Calculated properties

With AM05, we obtain for 1T-palladium diselenide [P$\bar{3}$m1, no. 164] a cell volume per atom of 19.8 A^3/atom. In the lab, PdSe2 (Pbca) shows a volume of 21.20 Å³/atom (diffraction).
Calculations on Ag$_3$Ni$_4$Co [P4mm, no. 99] (+3% (100) biaxial strain, out-of-plane dimension fixed) with DFT (PBEsol) yield a DOS near E$_F$ (about ±0.2 eV) of 1.152 states/eV per atom, a spin polarization around the Fermi energy of -67.32 %, a maximum spin magnetic moment on a single atom of 1.835 Bohr magnetons, an energy relative to the unstrained structure of 22.25 meV atom⁻¹ and an avg. in-plane stress (+ = tension) of 8.750 GPa.